Compound & Symmetry & System & Theory & Electron work function [eV] & measured \\
\hline
2H-tantalum disulfide & No. 194 & sheet, number of layers: 1 & LDA & 6.2 & TaS2 (P63/mmc): work function 5.6 eV \\
MoReS4 & Cm & sheet, 2 layers & PBE+D3(BJ) & 4.4 & - \\